AgHgAsS3 (Cc) by DFT-PBE => computed Eg (direct) 1.264 eV; vs measured: band gap 1.9 eV (powder)
ordered AlP₀.₇₅As₀.₂₅ (Cm), biaxially strained by +2.4% in the (001) plane by GW (G0W0@PBE) => computed Eg (direct) 2.266 eV
ordered MgGe₀.₅Si₀.₅O₃ (Cc), +1.5% shear deformation between [100] and [010] by HSEsol => computed Eg (direct) 5.513 eV
MgZn₂Te₃ (Cm), uniaxial strain ε = +1% along [100] by PBEsol0 => computed Eg (direct) 2.710 eV
ordered Sn₀.₅Ge₀.₅O (Cmc2₁), at 1 GPa by DFT (LDA) => computed Eg (direct) 1.997 eV
Ga₆P₂AsSb₃ (Pmm2) by DFT-PBEsol (remark: doubtful: the gap is so narrow that the bands may be crossed or inverted) => computed Eg (direct) 0.102 eV
Na₃BN₂ (P2₁/c), under biaxial strain of +1.6% in the (100) plane, other dimensions fixed by HSE06@PBE => computed Eg (direct) 2.902 eV
HfZr₂SiO₈ (I-4), at 5 GPa by WC => computed Eg (direct) 4.110 eV
NaLaTi₂O₆ (P4/mmm), fixed NaLaZr₂O₆ cell by LAK => computed Eg (direct) 2.443 eV
Sc2GaN3 (Immm) by rVV10 => computed Eg (direct) 1.721 eV
ordered AlAs₀.₂₅Sb₀.₇₅ (Cm), biaxially strained by +1.5% in the (010) plane by RPBE => computed Eg (direct) 0.757 eV
wurtzite BN, uniaxial strain ε = +2% along [11-20] by HSE06@PBE => computed Eg (direct) 9.725 eV; vs measured: BN (hexagonal (h-BN), P63/mmc): smallest direct gap 6.4 eV (film, 300 K, photocurrent spectroscopy)
ordered In₀.₅Al₀.₅P₀.₅As₀.₅ (P3m1) by MS2 => computed Eg (direct) 1.172 eV
theta-Al₂O₃ by PBE+D3 => computed Eg (direct) 4.907 eV; vs measured: Al2O3 (α, R-3c): band gap 8.8 eV (300 K)
cubic LaAlO3 (Pm-3m), +1.6% biaxial strain in the (001) plane, other dimensions held by GW (G0W0@PBE) => computed Eg (direct) 4.829 eV; vs measured: unstrained LaAlO3 (perovskite, R-3c): band gap 5.6 eV
ordered MgGe₀.₅Si₀.₅N₂ (Pc), uniaxial strain ε = -1% along [100] by DFT (LDA) => computed Eg (direct) 3.775 eV
PbCdSSe (R3m) by revPBE+D3(BJ) => computed Eg (direct) 1.000 eV
ordered Hf₀.₅Ti₀.₅O₂ (I-4m2), +0.75% shear deformation between [110] and [001] by GW (G0W0@PBE) (remark: doubtful: the cells may differ in a second way, such as a distortion that only some of them made, so their differences needn't come from the stated change) => computed Eg (direct) 4.596 eV
3R-MoTe₂ by PBE0+SOC => computed Eg (direct) 1.845 eV; vs measured: MoTe2 (P63/mmc): smallest direct gap 1.06 eV (roughly, as the A exciton's energy, at an unstated temperature, by spectroscopic ellipsometry, on exfoliated multilayer flakes)
TiSi₅C₆ (P3m1) by HSE03 => computed Eg (direct) 2.101 eV
cubic double perovskite Ba₂YNbO₆, biaxially strained by +0.75% in the (001) plane by HSE06@PBE => computed Eg (direct) 4.824 eV; vs measured: unstrained Ba2YNbO6 (Fm-3m): band gap 3.8 eV (powder, diffuse reflectance)
kalsilite (KAlSiO₄) (P6₃), under biaxial strain of +2% in the (0001) plane, other dimensions fixed by GLLB-SC => computed Eg (direct) 8.540 eV
TiSi₂C₃ (P3m1) by HSEsol => computed Eg (direct) 1.803 eV
stishovite (SiO₂) by DFT (r2SCAN) => computed Eg (direct) 6.512 eV; vs measured: optical gap 8.75 eV (single crystal, 290 K, optical absorption threshold)